With r²SCAN, we obtain for Sc8PTe3Se3 (R-3m) a volume of 23.6 Å³/atom.
With r²SCAN, we obtain for Ag3RhSr4 (Pmm2) a volume of 29.9 Å³/atom.
With r2SCAN+rVV10, we obtain for C13H9N3O (Cc) a volume of 9.8 Å³/atom.
With r2SCAN+rVV10, we obtain for Co2Ba4Se4I5 (I4/m) a volume of 33.7 Å³/atom.
With r²SCAN, we obtain for TlAg2AsO4 (I-42m) a volume of 15.8 Å³/atom.
With r²SCAN, we obtain for Pt2W3N (P4132) a volume of 13.5 Å³/atom.
Calculations on RhScGe (Ima2) with r²SCAN yield a volume of 16.4 Å³/atom.
Calculations on Cs2KPaSe4 (P2/m) with r2SCAN+rVV10 yield a volume of 35.5 Å³/atom.
With r2SCAN+rVV10, we obtain for NH8F5 (I41/a) a volume of 9.1 Å³/atom. Experiment gives NH8F5 (I41/a) a volume of 9.95 Å³/atom (diffraction).
With r²SCAN, we obtain for MoZrMg (P4/nmm) a volume of 20.3 Å³/atom.
Calculations on SnZn6Ca2 (P-3m1) with r²SCAN yield a volume of 19.4 Å³/atom.
With r2SCAN+rVV10, we obtain for K3La2PuS6 (C2/m) a volume of 28.1 Å³/atom.
With r2SCAN+U, we obtain for Np3CsO9 (P-1) a volume of 17.8 Å³/atom.
With r2SCAN+rVV10, we obtain for Ca2SrBaTe4 (P2/m) a volume of 35.9 Å³/atom.
Calculations on PtIr2Mg3YLa2 (Amm2) with r²SCAN yield a volume of 22.0 Å³/atom.
Calculations on RbMnCmWO6 (P21) with r2SCAN+U yield a volume of 14.3 Å³/atom.